Calculated properties

Hf2Co (space group Fd-3m) / DFT-LDA / shear modulus G: 46 GPa / Young's modulus: 125 GPa
SbI (space group C2/m) / HSE06 hybrid DFT / computed minimum direct energy gap: 1.48 eV / computed band gap including spin-orbit coupling: 1.26 eV
Mg4Rh7As6 (space group Im-3m) / r2SCAN meta-GGA / V/N: 16 Å³/atom; vs experiment: volume 15.43 Å³/atom (diffraction)
(111) HfTa$_{3}$Si$_{2}$ surface (space group Fmm2) / r2SCAN meta-GGA / γ$_{surf}$: 2.6 J/m²
CsBrO$_{4}$ (space group I4$_{1}$/amd) / r²SCAN+rVV10 / computed band-gap energy: 4.2 eV
B1 CrN / r2SCAN meta-GGA / K$_{0}$: 268 GPa; vs experiment: bulk modulus 257 GPa (powder, 300 K, synchrotron X-ray diffraction in a large-volume press)
(011) Na$_{4}$VO$_{4}$ surface (space group P-1) / r2SCAN meta-GGA (remark: may be polar) / γ$_{surf}$: 0.5 J/m²
MnVO4 (space group Cmcm) / r²SCAN+U / mass density: 3.99 g/cc / energy relative to competing phases: 29 meV/atom
skutterudite CoAs$_{3}$ / r²SCAN+rVV10 / net spin moment: 0.0 Bohr magnetons per atom
PrFe$_{2}$B$_{2}$ (space group I4/mmm) / r²SCAN+DMFT at 600 K with a fixed double counting (remark: 4f levels left out) / spectral weight on magnetic ions normalised to the total at the poorer edge of the DMFT energy gap, assigned 0 if there is no gap or a broad band sets it: 0.00 %
Gd2Ru2O7 (space group Fd-3m), double counting: fixed, bands: pbesol, kelvin: 600 / PBEsol+DMFT at 600 K with a fixed double counting, paramagnetic / charge gap of the paramagnetic DMFT solution: 0.0 eV / largest long-time local moment (z component, paramagnetic DMFT): 1.51 μB / largest equal-time local moment along one axis in DMFT: 2.004 μB
alpha-VO(SO$_{4}$) / r²SCAN+U+rVV10 / shear modulus G: 57 GPa / Young's modulus: 131 GPa
NaLi$_{2}$Sb (space group Fm-3m) / r²SCAN+rVV10 / net spin moment: 0.0 Bohr magnetons per atom
BiInS (space group C2/m) / HSE06 hybrid DFT / computed band-gap energy: 0.8 eV
(01-13) CdI2-type MgI$_{2}$ surface (space group P-3m1) / r²SCAN+rVV10 / γ$_{surf}$: 0.2 J/m²
HfTi$_{2}$C$_{3}$ (space group P-3m1) / r2SCAN meta-GGA / formation enthalpy: -1.0 eV/atom